LaCuSi (space group P63/mmc) (-4.5% uniaxial strain along [11-20]) was studied in DFT-HSE06, where its volume equals 21.2 Å^3/atom. Experimentally, unstrained LaCuSi (P63/mmc) has a volume of 21.41 Å³/atom (diffraction).